Computed values

crystal; symmetry; case; measured; functional; remark; result
AlSbO4; P3_121; at 1.5 GPa; -; DFT-PBE; -; V/N 15.4 Å^3/atom
4H-Ge; P63/mmc; +2.25% biaxial strain in the (0001) plane; unstrained Ge (Fd-3m): volume = 22.64 Å³/atom (298 K, diffraction); DFT (LDA); -; V/N 22.6 Å^3/atom
GeSb2SeTe3; -; two-dimensional crystal; -; DFT-PBEsol; doubtful: the gap is so narrow that the bands may be inverted; conduction-band effective mass 0.09 m_e
In2AsSb; P-4m2; -; -; DFT (LDA); -; ΔHf -0.13 eV per atom
MoWS2Se2; P-6m2; +1.2% biaxial strain in the (0001) plane; -; optB86b-vdW; -; "ΔE vs. the undeformed cell 4.125 meV/atom; mean in-plane stress (negative in compression) 2.897 GPa"
VTaSnS6; -; two-dimensional crystal; -; DFT-PBEsol; -; calculated band gap 0.00 eV
pyrite-type SnO2; -; -; SnO2 (tetragonal, P42/mnm): band gap = 3.6 eV; DFT-HSE06; -; calculated band gap 2.00 eV
B3P2As; I-4m2; -; -; HSE06@PBE; -; calculated band gap 1.82 eV